Bi2PbS4 (R-3m, #166) by LDA (remark: without LO-TO splitting) → highest optical phonon frequency at Γ 261 1/cm
CaGaTiZn (F-43m, #216) by TPSS → magnetization M 0.3 μB per atom
BIn2Ir2 (Immm, #71) by r²SCAN → lattice parameter a 3.315 Å, lattice constant b 5.599 Å, c 8.590 Å, ρ 13.01 g/cc, ⟨d_NN⟩ 2.403 Å
InLuS2 (R3m, #160) by PET-OMAD-S (machine-learned potential) → Voigt–Reuss–Hill shear modulus 23.74 GPa, VRH Young's modulus 61.20 GPa, elastic stiffness constant C11 68.60 GPa, elastic stiffness constant C12 28.77 GPa, elastic stiffness constant C13 34.23 GPa, elastic stiffness constant C33 119.0 GPa
Ge3Se (Cmcm) by r2SCAN+rVV10 → V/N 20 Å^3/atom
ordered ZnSn0.5Si0.5As2 (I-42m, #121) by TASK → hole effective mass (harmonic mean over directions) 0.160 mₑ
Ta4CoSi (I422), +0.8% uniaxial strain along [110] by r²SCAN → DOS within ~0.2 eV of E_F 0.861 states/eV per atom, strain-induced change in total energy 1.017 meV atom⁻¹, tension-positive uniaxial stress 2.478 GPa
CrNbO6Sr2 (C2/m, #12), pressure: 2 GPa by WC (remark: not the ground state) → magnetization M 0.3 μB per atom
NaGeCl3 (R3c), +2.25% biaxial strain in the (0001) plane by DD-r2SCANH → calculated E_g^dir 6.814 eV
Br4Si (I-42m, #121), pressure: 4 GPa by HSE06+D3 → lowest zone-center optical phonon frequency (negative if imaginary) 67.46 1/cm
CuAu-ordered CuInS2, (100) biaxial strain, ε = +1% by MACE-MPA-0 (machine-learned potential) → lowest zone-center optical phonon frequency (negative if imaginary) 67.04 1/cm
O3-CoNaO2, (0001) biaxial strain, ε = +1% by PET-MAD-S 1.6+D3(BJ) (machine-learned potential) → V/N 9 Å^3/atom
AgCuGa2STe3 (Cm, #8) by LDA → calculated bandgap energy 0.0 eV
CoSiV (F-43m, #216), (001) biaxial strain, ε = +0.8% by GGA-PBEsol → V/N 13 Å^3/atom [observed: unstrained CoSiV (Pnma): volume 12.23 Å³/atom (293 K, diffraction)]
CLa5 (R-3m, #166) by rev-vdW-DF2 → DOS within ~0.2 eV of E_F 1.153 states/eV per atom
SiS2 (Pna21), +1.5% biaxial strain in the (001) plane, other dimensions held by r²SCAN → calculated E_g^dir 3.633 eV
AuPdZn (I4mm, #107), (001) biaxial strain, ε = +1.5% by GGA-PBEsol (remark: without LO-TO splitting) → highest optical phonon frequency at Γ 200 1/cm
PtSnSr (P4/nmm, #129) by r²SCAN → DOS within ~0.2 eV of E_F 0.616 states/eV per atom, direction-averaged Drude plasma frequency 4.001 eV, ab-plane unscreened plasma frequency 4.615 eV, intraband plasma frequency ω_p (E ∥ c) 2.331 eV, direction-averaged ρλ 16.27 10⁻¹⁶ Ω m², resistivity–mean free path product in the basal plane 12.34 10⁻¹⁶ Ω m²
SeSn (Fmm2, #42) by rVV10 → V/N 30 Å^3/atom [observed: SeSn (Fm-3m): volume 27.27 Å³/atom (diffraction)]
ordered Mg0.25Zn0.75O (P-43m, #215) by GGA-PBEsol → ρ 4.986 g/cc, ⟨d_NN⟩ 1.970 Å, lattice parameter a 4.559 Å, mean separation ⟨d⟩ between zinc and its 4 closest neighbors 1.977 Å, mean separation ⟨d⟩ between magnesium and its 4 closest neighbors 1.965 Å
Br6Rb2Zr (Fm-3m, #225) by RS-DDH → calculated E_g^dir 5.032 eV
ordered In0.5Al0.5P0.25As0.75 (P-4m2, #115) by PET-OMAD-S (machine-learned potential) → elastic stiffness constant C44 40.28 GPa, ν_H 0.290, estimated Vickers hardness (empirical correlation) 4.596 GPa, longitudinal wave velocity of the polycrystalline aggregate 4.774 km/s, S-wave velocity of the polycrystalline material 2.595 km/s, Debye temperature from elastic constants 295.7 K
AuRuSn4 (P4/mmm, #123) by PET-OMat-S (machine-learned potential) (remark: without LO-TO splitting) → highest optical phonon frequency at Γ 161 1/cm
NbRuRhAl (P4mm) by GGA-PBEsol → direction-averaged ρλ 10.49 10⁻¹⁶ Ω m², resistivity–mean free path product in the basal plane 10.03 10⁻¹⁶ Ω m², (ρλ)_c 11.56 10⁻¹⁶ Ω m², ν_H 0.321, longitudinal wave velocity of the polycrystalline aggregate 6.127 km/s, S-wave velocity of the polycrystalline material 3.148 km/s